{"compound": "Rb2Sb2TeSe3", "space_group": "P1", "method": "M06", "computed band gap [eV]": 2.52}
{"compound": "Co2NiGeSi2", "space_group": "P4/mmm, No. 123", "method": "PBEsol+SOC", "near-Fermi-level density of states (DOS, window half-width ≈ 0.2 eV) [states/eV per atom]": 0.592, "maximum spin magnetic moment on a single atom [μB]": 0.390, "maximum absolute local orbital moment [μB]": 0.016}
{"compound": "Na2VS2F", "space_group": "C2/m, No. 12", "system": "shear strain of +3.38% between the [010] and [100] directions", "method": "HISS", "magnetic moment per atom [μ_B/atom]": 0.00}
{"compound": "BaSrAu3Pb4As", "space_group": "Pmm2", "method": "MS-PBEl", "near-Fermi-level density of states (DOS, window half-width ≈ 0.2 eV) [states/eV per atom]": 0.470}
{"compound": "Ga4C3", "space_group": "R-3m, No. 166", "system": "constrained to the Al4C3 lattice", "method": "vdW-DF-C09", "computed band gap [eV]": 0.58}
{"compound": "MgIrF6", "space_group": "R-3, No. 148", "method": "PBEsol+SOC", "maximum spin magnetic moment on a single atom [μB]": 0.212, "maximum absolute local orbital moment [μB]": 0.461}
{"compound": "ZrGa2F8", "space_group": "C2/m, No. 12", "method": "evGW@r2SCAN", "computed minimum direct energy gap [eV]": 8.347}
{"compound": "ZrTeSe4", "space_group": "C2/m, No. 12", "method": "PET-MAD-S 1.6+D3(BJ) (machine-learned potential)", "remark": "without LO-TO splitting", "top zone-centre optical mode [cm-1]": 239}
{"compound": "YRhH6", "space_group": "R-3m, No. 166", "method": "MS0", "mean atomic volume [Å³ per atom]": 8.2}
{"compound": "TiNb4", "space_group": "I4/m", "method": "GGA-PBEsol", "remark": "without LO-TO splitting", "top zone-centre optical mode [cm-1]": 189}
{"compound": "Ba2Pt2Pd2As3", "space_group": "I-4m2", "method": "OFR2", "mean atomic volume [Å³ per atom]": 21.6}
{"compound": "Sn3Si2", "space_group": "R-3m, No. 166", "system": "at 1 GPa", "method": "GGA-PBEsol", "mean atomic volume [Å³ per atom]": 27.9}
{"compound": "Co3Ni", "space_group": "P-6m2, No. 187", "method": "PBEsol+DMFT", "largest lasting magnetic moment of any d shell in the paramagnetic regime [μB]": 0.743, "largest equal-time local magnetic moment of any d shell [μB]": 1.603, "quasiparticle mass enhancement": 2.077}
{"compound": "La2MnPt3As4", "space_group": "P-4m2, No. 115", "system": "collinear AFM, moments changing sign from one (001) plane to the next", "method": "r²SCAN", "near-Fermi-level density of states (DOS, window half-width ≈ 0.4 eV) [states/eV per atom]": 0.349, "maximum spin magnetic moment on a single atom [μB]": 4.049, "energy relative to the FM-initialized state [meV per Mn atom]": 2.69}
{"compound": "AgCNS", "space_group": "C2/c", "system": "-1% biaxial strain in the (100) plane", "method": "GGA-PBEsol", "remark": "doubtful: it relaxed to a cell whose proportions differ from the given one's by over 8%", "mean atomic volume [Å³ per atom]": 17.3, "measured": "unstrained AgCNS (C2/c): volume = 17.71 Å³/atom (diffraction)"}
{"compound": "TiS (titanium monosulfide)", "space_group": "P6_3/mmc, No. 194", "method": "LDA", "E_f [eV per atom]": -1.73, "measured": "formation enthalpy = -269.8 kJ/mol (thermochemical tables of Kubaschewski et al.)"}
{"compound": "TiMoVO6", "space_group": "P-31c, No. 163", "method": "TASK", "magnetic moment per atom [μ_B/atom]": 0.33}
{"compound": "ScRhIn5", "space_group": "P4/mmm, No. 123", "method": "HSE", "near-Fermi-level density of states (DOS, window half-width ≈ 0.2 eV) [states/eV per atom]": 0.250}
{"compound": "CaSnCl6", "space_group": "P312, No. 149", "method": "r²SCAN", "E_f [eV per atom]": -1.70}
{"compound": "VP (vanadium phosphide)", "space_group": "I4_1md, No. 109", "method": "GGA-PBEsol", "elastic stiffness c44 [GPa]": 128.4, "VRH Poisson's ratio": 0.241, "polycrystalline longitudinal sound velocity [km/s]": 8.217, "polycrystalline transverse sound velocity [km/s]": 4.799, "elastic-constant Debye temperature TD [K]": 676.3}
{"compound": "WNi2", "space_group": "I4/mmm, No. 139", "system": "constrained to the NbNi2 lattice", "method": "PBEsol+DMFT", "largest lasting magnetic moment of any d shell in the paramagnetic regime [μB]": 0.070, "largest equal-time local magnetic moment of any d shell [μB]": 1.060, "quasiparticle mass enhancement": 1.224}
{"compound": "NbNi7", "space_group": "P-6m2, No. 187", "method": "HSE", "E_f [eV per atom]": 0.06}
{"compound": "C6H2Br2N2O", "space_group": "P212121", "system": "at 4 GPa", "method": "HSE06+D3", "mean atomic volume [Å³ per atom]": 11.9, "measured": "C6H2Br2N2O (P212121) at ambient pressure: volume = 13.87 Å³/atom (200 K, diffraction)"}
{"compound": "Hg5SSeTe3", "space_group": "R3m", "system": "-0.8% biaxial strain in the (0001) plane", "method": "r²SCAN", "unit-cell edge length a [Å]": 4.476, "c [Å]": 55.59, "volumetric mass density [g/cm3]": 7.730, "⟨dNN⟩ [Å]": 2.706, "minimum distance from Te to its nearest neighbors [Å]": 2.800, "longest Te bond length in the first coordination shell [Å]": 2.839}
{"compound": "CsYMnCl6", "space_group": "P-31c, No. 163", "method": "BEEF-vdW", "remark": "doubtful", "mh* (harmonic average over directions) [m₀]": 4.939}
{"compound": "K3Ca2F7", "space_group": "I4/mmm, No. 139", "method": "PET-MAD-S 1.6 (machine-learned potential)", "E_f [eV per atom]": -3.58}
{"compound": "anti-rutile dititanium nitride", "method": "GGA-PBEsol", "mean atomic volume [Å³ per atom]": 12.0, "measured": "volume = 12.37 Å³/atom (diffraction)"}
{"compound": "Rb3KZn2Pb2", "space_group": "Pm, No. 6", "system": "-0.75% biaxial strain parallel to (001)", "method": "GGA-PBEsol", "remark": "doubtful: the gap is so narrow that the bands may be inverted", "average electron effective mass [m₀]": 0.16}
{"compound": "Cu4In3Sn3", "space_group": "P3m1, No. 156", "system": "constrained to the Au4In3Sn3 lattice", "method": "LDA", "remark": "doubtful", "near-Fermi-level density of states (DOS, window half-width ≈ 0.2 eV) [states/eV per atom]": 0.389}
{"compound": "Zr3S2Te2Se2", "space_group": "P1, No. 1", "system": "ordered, space group P1, 60% unlike pairs", "method": "GAM", "remark": "doubtful: it includes the strain energy of another functional's geometry", "E_f [eV per atom]": -0.80}
{"compound": "RbKTiCl6", "space_group": "I-4, No. 82", "method": "GGA-PBEsol", "shear modulus (VRH average) [GPa]": 7.13, "Hill-averaged Young's modulus [GPa]": 18.26, "elastic stiffness c11 [GPa]": 25.01, "elastic stiffness c12 [GPa]": 6.58, "elastic stiffness c13 [GPa]": 10.52}
{"compound": "KNbO3", "space_group": "P4mm", "system": "-1% biaxial strain in the (110) plane", "method": "PET-OMAD-S+D3(BJ) (machine-learned potential)", "mean atomic volume [Å³ per atom]": 12.4, "measured": "unstrained KNbO3 (P4mm): volume = 12.98 Å³/atom (diffraction)"}